First-principles data

r²SCAN+rVV10 predicts that ZrReSe3Te [P3m1] (at 6 GPa) has a cell volume per atom of 21.8 Å³ per atom.
r²SCAN+D3(BJ) predicts that alpha-AgF2 [Pbca] has a DOS near E$_F$ (about ±0.4 eV) of 0.523 states/eV per atom.
DFT-PBE predicts that Zn$_5$MgSb$_4$ [P$\bar{4}$2m] (pressure: 3 GPa) has a cell volume per atom of 24.9 Å³ per atom.
PBE+D3(BJ) predicts that ZnSiP2 [I-42d] (on the lattice of ZnSiAs2) has a computed smallest direct gap of 1.588 eV. In the lab, unstrained ZnSiP2 (chalcopyrite, I-42d) shows a smallest direct gap of 2.98 eV (A transition, pseudodirect material).
DFT-PBE predicts that Al$_5$Sb$_3$As$_2$ [I$\bar{4}$m2] has a calculated density of 3.933 g/cm^3, a ⟨d$_{NN}$⟩ of 2.600 Å, a unit cell dimension a of 4.273 Å, a cell length c of 30.06 Å and an avg. NN distance at the Sb site (4 neighbors) of 2.668 Å.
PBE0 gives MoWSe$_4$ [P$\bar{6}$m2] a computed smallest direct gap of 2.497 eV. Measurements on MoWSe4 (alloy, P63/mmc) find a smallest direct gap of 1.6 eV (80 K, reflectance).
PET-MAD-S 1.6 (machine-learned potential) predicts that Ni$_2$CoSi$_6$ [Immm] (-2% uniaxial strain parallel to [010]) has a cell volume per atom of 12.6 Å³ per atom.
vdW-DF-C09 gives bismuth antimonide [R3m] a lowest ω$_{opt}$(Γ) (< 0 if imaginary) of 84.48 cm⁻¹.
HSEsol predicts that LiK$_2$SbCl$_6$ [Fm$\bar{3}$m] has a computed VBM–CBM gap of 3.67 eV.
DFT (LDA) predicts that a two-dimensional structure of MoWS$_4$ (uniaxially strained in-plane by +3%, normal to a shortest lattice vector) has a computed VBM–CBM gap of 1.64 eV.
DFT-PBEsol predicts that TlAsF6 [R-3] (on the lattice of KAsF6) has a m$_e$* of 1.08 m₀.
PBE+D3(BJ) gives AlB$_5$N$_6$ [P$\bar{6}$m2] an E$_{form}$ of -0.73 eV atom⁻¹.